Computed values

When the point defect F_i[0] in AgHF2 [No. 166] (52-atom supercell) is calculated with r²SCAN, the calculated widest DOS gap near the Fermi level EF is 2.111 eV and the calculated energy separation between the highest filled and lowest empty states is 0.000 eV. We ran r²SCAN+rVV10 on TiIrSi2 (0 1 0) [No. 26] (slab thickness = 9.3 Å) (remark: doubtful: it includes the strain energy of another functional's geometry) and found that its specific surface energy is 1.92 J/m^2. We ran PBEsol on NaCrS2 [No. 164] and found that its formation energy is -0.96 eV per atom. When the point defect Al_Ge[0] in LaAlGe [No. 109] (supercell size: 30 atoms, reference: pure elements) is calculated with PBEsol (remark: doubtful: it includes the strain energy of another functional's geometry), the energy of formation is 0.71 eV. We ran MACE-MPA-0 (machine-learned potential) on FePdNi2 [No. 139] and found that its formation energy is -0.04 eV per atom. When ordered PbSe0.8Te0.2 (11-20) [No. 166] (slab thickness = 4.4 Å) is calculated with LDA, the electron affinity χ is 3.71 eV. When InAlO3 [No. 160] is calculated with PBEsol, the formation energy is -2.37 eV per atom. When the point defect Se_N (next to 4 In and 2 Y) in YIn3N4 [No. 221] (1/16 substitution) is calculated with MACE-MPA-0 (machine-learned potential), the substitution energy E_sub is 1.50 eV. When the point defect Sc_Nb[0] in ScNbB2 [No. 26] (supercell size: 32 atoms, reference: pure elements) is calculated with PBE, the energy of formation is 0.51 eV. When Si2CGe (1 0 0) [No. 31] (slab thickness = 8.4 Å) is calculated with PBEsol, the electron affinity χ is 4.45 eV. We ran PBE+D3(BJ) on Cd2P3I (0 0 1) [No. 15] (slab thickness = 3.7 Å) (remark: doubtful: it includes the strain energy of another functional's geometry) and found that its specific surface energy is 0.59 J/m^2. When the point defect V_C[0] (site 7 of 7) in Sn2Si6C7Ge [No. 156] (48-atom supercell) is calculated with PBEsol, the mean radial shift ⟨Δr⟩ of the defect's first neighbours (negative if inward) is -0.065 Å and the maximum host-atom displacement is 0.392 Å. When the point defect Nb_W[0] in NbWSe4 [No. 187] (24-atom supercell) is calculated with rVV10 (remark: doubtful), the density of states N(E) averaged over approximately EF ± 0.4 eV is 0.552 states/eV per atom. We ran optB88-vdW on the point defect Te_S in a sheet of Hf3Se5S (1/4 substitution) and found that its substitution energy E_sub is 1.51 eV. When In2Ga3AlAs3P3 [No. 8] is calculated with PBEsol, the hole conductivity effective mass (directional harmonic mean) is 0.157 m_0 and the alloy formation enthalpy from the Cm parent compounds In2Ga3AlP6 and In2Ga3AlAs6 is 5.486 meV/atom. When Mg2AsI (11-20) [No. 160] (slab thickness = 6.6 Å) is calculated with PBE+D3(BJ), the electron affinity χ is 3.54 eV. When Ba substituting for Cs (15-fold site) in Cs4PdPtC4 [P-3m1] (25% Ba) is calculated with r²SCAN (remark: doubtful), the total spin moment ms of the cell is 0.205 μ_B and the largest local spin magnetic moment μ_spin is 0.026 μ_B. When GaB5Sb3As3 [Cm] is calculated with r²SCAN+D3(BJ)-ATM (remark: doubtful: it includes the strain energy of another functional's geometry), the formation energy is 0.21 eV per atom. When the point defect V_P[0] (next to 2 Ga and 2 In) in InGa3P2As2 [No. 25] (32-atom supercell at +1% (001) epitaxial strain ({001} in tetragonal indexing), pure-element chemical potentials) is calculated with PBEsol, the energy of formation is 2.68 eV. We ran PBEsol on the point defect C_i[0] in cubic ReO3 [No. 221] (32-atom supercell) and found that its maximum host-atom displacement is 2.170 Å. We ran PBE on the point defect V_O[0] (site 2 of 2) in Li2TaNbO6 [No. 146] (40-atom supercell) and found that its calculated widest DOS gap near the Fermi level EF is 2.982 eV and its calculated energy separation between the highest filled and lowest empty states is 0.436 eV. When CuAu-I-type GaSb0.5As0.5 is calculated with LDA, the mean atomic volume is 25.0 Å^3/atom. When ordered Sc0.5In0.5N (1 1 0) [No. 123] (slab thickness = 4.6 Å) is calculated with PBEsol, the electron affinity χ is 3.83 eV. When GaS [No. 186] is calculated with PBE+D3(BJ), the mean atomic volume is 21.5 Å^3/atom. Measurements on GaS (P63/mmc) find a volume of 21.57 Å³/atom (diffraction). When a two-dimensional (2D) nanosheet of BiI3 [No. 162] (thickness of 2 layers) is calculated with HSE06, the ionization energy is 6.96 eV. Experimentally, BiI3 (R-3) has an ionisation energy of 6.3 eV (film, ultraviolet photoelectron spectroscopy). We ran HSEsol on CsRbK2Se6 [No. 8] (remark: doubtful: it includes the strain energy of another functional's geometry) and found that its alloy formation enthalpy from the P1 parent compounds RbKSe3 and CsKSe3 is -6.792 meV/atom. We ran MACE-MPA-0 (machine-learned potential) on Li8Se3S [Pm-3m] and found that its bulk modulus B0 is 34 GPa. When Te-I (0001) (slab thickness = 11.9 Å) is calculated with SCAN (remark: doubtful: it includes the strain energy of another functional's geometry), the specific surface energy is 0.40 J/m^2. We ran PBE+D3(BJ) on SnSiGe2O8 [Immm] and found that its hole conductivity effective mass (directional harmonic mean) is 1.359 m_0. When the point defect P_Zn[0] in Nowotny–Juza LiZnP (24-atom supercell) is calculated with rSCAN, the calculated energy separation between the highest filled and lowest empty states is 0.000 eV. When a film, in (10-10) orientation, of NiCu2Al3 (slab thickness ca. 7 Å, Miller indices {211} in the underlying cubic lattice, Co substitution at the outermost Al positions) is calculated with PBEsol, the density of states N(E) averaged over approximately EF ± 0.2 eV is 0.826 states/eV per atom, the DOS spin polarization near EF is -35.31 % and the largest local spin magnetic moment μ_spin is 0.999 μ_B. When Zn2Ge2AsP3 [No. 5] is calculated with r²SCAN, the mean atomic volume is 20.5 Å^3/atom.